Calculated properties

ScB2P3 in Cmcm, no. 63 by LDA => formation energy from the elements -0.3 eV per atom
Pt3NiGe2Si2 in Pm, no. 6 by revPBE => formation energy from the elements -0.5 eV per atom
potassium hexaiodotellurate(IV) (K2TeI6) in Fm-3m, no. 225 by MACE-MPA-0 (machine-learned potential) => formation energy from the elements -0.9 eV per atom
HfTiSi2 in Pmn21 by PET-OMAD-S (machine-learned potential) => formation energy from the elements -0.9 eV per atom
Cu3Sn in P63/mmc by GGA-PBE (remark: doubtful: it includes the strain energy of another functional's geometry) => formation energy from the elements 0.0 eV per atom; vs experiment: Cu3Sn (phase not stated): formation enthalpy = -30.1 kJ/mol
Ag4SnSe2S2 in P-42_1m, no. 113 by LDA => formation energy from the elements 0.0 eV per atom
ScInSiGeO7 in P1 by GGA-PBE => formation energy from the elements -2.4 eV per atom
TaPbS2 in P6_3/mmc, no. 194 by PET-MAD-S 1.6 (machine-learned potential) => formation energy from the elements -1.0 eV per atom
Ca2DyCoSb3 in Pnma, no. 62 by GGA-PBE => formation energy from the elements -0.7 eV per atom
platinum diantimonide (PtSb2) in P-3m1, no. 164 by PET-MAD-S 1.6 (machine-learned potential) (remark: doubtful: it includes the strain energy of another functional's geometry) => formation energy from the elements -0.3 eV per atom; vs experiment: PtSb2 (Pa-3): formation enthalpy = -159.6 kJ/mol (powder, high-temperature direct synthesis calorimetry)
AgNiSn2 in P-3m1, no. 164 by PBE+rVV10L (remark: doubtful: it includes the strain energy of another functional's geometry) => formation energy from the elements -0.1 eV per atom
Sr3MnSnO6 in R-3c, no. 167 by PBE+U => formation energy from the elements -2.7 eV per atom